First-principles data

monoclinic Br6 Cd2 Sr1 (C2/m, monoclinic) / SevenNet-l3i5+D3(BJ) (machine-learned potential) / volume: 33.2 Å3/atom
Ga5AlSb3As3 (P3m1) / DFT (PBEsol) / volume: 25.8 Å3/atom
orthorhombic Cd1 Pb2 Sn1 Te4 (Imma, orthorhombic), Imma-ordered, unlike-pair fraction 46% / PET-OMat-S (machine-learned potential) / volume: 33.1 Å3/atom
hexagonal Mg1 Si1 Zn1 (P6_3/mmc, hexagonal) / HSEsol / volume: 17.7 Å3/atom
trigonal Al4 Fe7 Sn1 (P-3m1, trigonal) / DFT (PBEsol) / volume: 12.4 Å3/atom
trigonal Al1 As2 Ga2 Sb1 (P3m1, trigonal) / PET-OMAD-S (machine-learned potential) / volume: 24.7 Å3/atom
In3Ga2P2As3 (Imm2), -3.6% biaxial strain in the (010) plane / PET-OMat-S (machine-learned potential) / volume: 24.8 Å3/atom
triclinic Ba1 O12 Sc2 Te4 (P-1, triclinic) / DFT (PBEsol) / volume: 16.5 Å3/atom
monoclinic Cd2 Cs2 Cu2 S1 Se3 (Cm, monoclinic), +1.5% uniaxial deformation along [100] / DFT (PBEsol) / volume: 28.0 Å3/atom
RbLuO2 (R-3m) / DFT (PBEsol) / volume: 16.0 Å3/atom; vs expt.: volume 15.98 Å³/atom (diffraction)
tetragonal O3 Ti1 Zn1 (I4/mcm, tetragonal) / PET-OMAD-S (machine-learned potential) / volume: 10.3 Å3/atom
Sc6ZnS2 (P-6) / PET-OMat-S (machine-learned potential) / volume: 19.1 Å3/atom